DFT results

crystal & symmetry & case & theory & remark & average volume per atom [Å3/atom] & experimental value \\
\hline
Ca6Mg2N & Fm-3m & - & PBEsol & - & 29.6 & - \\
Y2S2Te & Immm & - & PBEsol & - & 29.1 & - \\
hexagonal VSi₂ & - & uniaxial [112̄0] strain of +2.4% & LDA & - & 12.5 & unstrained VSi2 (P6422): volume 12.82 Å³/atom (diffraction) \\
half-Heusler HfPtGe & F-43m & +3.6% uniaxial strain along [001] & rSCAN & - & 19.4 & - \\
K₅AgO₂Po & #123 & - & PET-MAD-S 1.6 (machine-learned potential) & - & 30.2 & - \\
ZnIn₄N₄S & #160 & (0001) plane strained biaxially by -1% & PET-OMAD-S (machine-learned potential) & - & 16.0 & - \\
BaPbF₆ & #166 & - & PET-MAD-S 1.6 (machine-learned potential) & - & 15.9 & volume 15.08 Å³/atom (diffraction) \\
AuAsTe₄ & #12 & uniaxial [100] strain of -1.5% & HSE06 & - & 26.3 & - \\
SrAuCuGe2 & I-4m2 & +2.25% biaxial strain in the (001) plane & r²SCAN & - & 20.5 & - \\
TiW & #25 & - & PBEsol & - & 16.0 & - \\
MgZn2SeTeS & Cm & - & PBEsol & - & 24.2 & - \\
RhCo5 & P4/mmm & - & r²SCAN & - & 11.5 & - \\
CdPb₂S₃ & #71 & (001) plane strained biaxially by +1.6% & SevenNet-l3i5 (machine-learned potential) & - & 25.4 & - \\
KSeBiS & #8 & - & PBE0 & doubtful: this method may have relaxed the cell to another structure than the given one & 33.7 & - \\
B₃GaAlSb₅ & #160 & - & PET-OMAD-S (machine-learned potential) & - & 21.8 & - \\
RbKZnSn & #11 & (001) plane strained biaxially by +1.2% & r2SCAN+D3(BJ)-ATM & - & 36.7 & - \\